crystal & space group & system & observed & functional & calculated bandgap [eV] \\
\hline
cubic BaZrO3 & Pm-3m & - & band gap 5.3 eV (cubic perovskite) & GW (G0W0 from PBE) & 4.7 \\
GeSiO4 & I-4 & - & - & PBEsol & 4.6 \\
MnNBr & P-6m2 & on the lattice of ReNBr & - & HSE06 & 0.0 \\
3R-MoSSe & R3m & (0001) biaxial strain, ε = -3% & MoSSe (Janus 1H monolayer, P3m1): optical gap 1.75 eV (monolayer, 77 K, photoluminescence) & GW (G0W0 from PBE) & 1.1 \\